Calculated properties

According to r2SCAN, In₄SnS₃ (No. 139) (constrained to the In₄GeS₃ lattice) (remark: without LO-TO splitting) has a top zone-centre optical mode of 220 cm^-1.
At the PBEsol level, MgHg₂O₃ (No. 71) (remark: without LO-TO splitting) shows a top zone-centre optical mode of 458 cm^-1.
According to HSE06, Ag₃AsSe₄ (No. 215) (biaxial ε∥ = -0.8%, (111) plane) (remark: without LO-TO splitting) has a top zone-centre optical mode of 267 cm^-1.
According to PBEsol, Ca₄Nb₂Se₉ (No. 176) (remark: without LO-TO splitting) has a top zone-centre optical mode of 279 cm^-1.
At the PBEsol level, FeCo₃Mn₄ (No. 229) (remark: without LO-TO splitting) shows a top zone-centre optical mode of 321 cm^-1.
According to r2SCAN, Rh₁₀SnPb (No. 12) (+2% [100] uniaxial strain) (remark: without LO-TO splitting) has a top zone-centre optical mode of 219 cm^-1.
According to HSE06, Cu₃Sn (No. 194) (biaxial ε∥ = +2%, (0001) plane) (remark: without LO-TO splitting) has a top zone-centre optical mode of 203 cm^-1.
According to r2SCAN+rVV10, Mo₂TiS₃Se₃ (No. 156) (remark: without LO-TO splitting) has a top zone-centre optical mode of 404 cm^-1.
According to PET-OMat-S (machine-learned potential), InSnSb (No. 216) (constrained to the InSnBi lattice) (remark: without LO-TO splitting) has a top zone-centre optical mode of 81 cm^-1.
According to SevenNet-l3i5 (machine-learned potential), SrIrGa₃ (No. 107) (remark: without LO-TO splitting) has a top zone-centre optical mode of 197 cm^-1.
According to r2SCAN, RbLi₂PBr₆ (No. 148) (remark: without LO-TO splitting) has a top zone-centre optical mode of 340 cm^-1.
According to PBEsol, BaPd2Sn2 (C2/m) (remark: without LO-TO splitting) has a top zone-centre optical mode of 185 cm^-1.
According to optB88-vdW, 1T-tantalum disulfide (No. 164) (+3.6% [112̄0] uniaxial strain) (remark: without LO-TO splitting) has a top zone-centre optical mode of 362 cm^-1. Measurements on unstrained TaS2 (2H, P63/mmc) find a highest zone-centre phonon of 400 cm⁻¹ (Raman spectroscopy).
According to PBEsol, GaAl₂BN₄ (No. 121) (at 9 GPa) (remark: without LO-TO splitting) has a top zone-centre optical mode of 856 cm^-1.
According to LDA, CsWBr₆ (cesium hexabromotungstate(V)) (No. 166) (biaxial ε∥ = +3%, (0001) plane) (remark: without LO-TO splitting) has a top zone-centre optical mode of 241 cm^-1.
At the LDA level, AuCN (gold cyanide) (No. 160) (remark: doubtful: it relaxed to a cell whose proportions differ from the given one's by over 8%; without LO-TO splitting) shows a top zone-centre optical mode of 2215 cm^-1. In the lab, AuCN (P6mm) shows a highest zone-centre phonon of 2236 cm⁻¹ (powder, infrared spectroscopy).
According to PET-OMAD-S (machine-learned potential), La2TaNbSe8 (C2) (remark: without LO-TO splitting) has a top zone-centre optical mode of 255 cm^-1.
According to SevenNet-0 (machine-learned potential), TaPd₂P₂ (No. 164) (remark: without LO-TO splitting) has a top zone-centre optical mode of 284 cm^-1.
At the PET-OMAD-S (machine-learned potential) level, Ga₇NP₆ (No. 119) (remark: without LO-TO splitting) shows a top zone-centre optical mode of 465 cm^-1.
According to PET-OMat-S (machine-learned potential), WNi6Zn (P4/mmm) (+2% biaxial strain in the (001) plane, other dimensions held) (remark: without LO-TO splitting) has a top zone-centre optical mode of 256 cm^-1.
At the EAM (force field) level, MgPd₃Pt₂ (No. 164) (remark: without LO-TO splitting) shows a top zone-centre optical mode of 362 cm^-1.
At the r2SCAN level, LuScTi4Co6 (I4/mmm) (at 7.5 GPa) (remark: without LO-TO splitting) shows a top zone-centre optical mode of 338 cm^-1.
At the PBEsol level, NaLi₂SbBr₆ (No. 148) (remark: without LO-TO splitting) shows a top zone-centre optical mode of 273 cm^-1.
At the rVV10 level, LiI (lithium iodide) (No. 164) (remark: without LO-TO splitting) shows a top zone-centre optical mode of 290 cm^-1. In the lab, LiI (Fm-3m) shows a highest zone-centre phonon of 144 cm⁻¹ (film, far-infrared transmission).
At the rVV10 level, TiPt2S6 (C2/m) (remark: without LO-TO splitting) shows a top zone-centre optical mode of 332 cm^-1.
At the SevenNet-0 (machine-learned potential) level, In₅Ga₂P₅As₂ (No. 160) (at 3 GPa) (remark: without LO-TO splitting) shows a top zone-centre optical mode of 364 cm^-1.
At the r2SCAN level, RbAgInF₆ (No. 5) (remark: without LO-TO splitting) shows a top zone-centre optical mode of 492 cm^-1.
At the r2SCAN+D3(BJ) level, Al₂PSbO₈ (No. 65) (remark: without LO-TO splitting) shows a top zone-centre optical mode of 908 cm^-1.
According to PBEsol, YZn2Si2 (C2/m) (remark: without LO-TO splitting) has a top zone-centre optical mode of 419 cm^-1.
According to r2SCAN, Sr₂BiH₂ (No. 139) (remark: without LO-TO splitting) has a top zone-centre optical mode of 937 cm^-1.
At the PBEsol level, SnCd4SeTe4 (R3m) (remark: without LO-TO splitting) shows a top zone-centre optical mode of 171 cm^-1.
According to r2SCAN, CaMg2Bi2 (P-3m1) (at 1 GPa) (remark: without LO-TO splitting) has a top zone-centre optical mode of 246 cm^-1.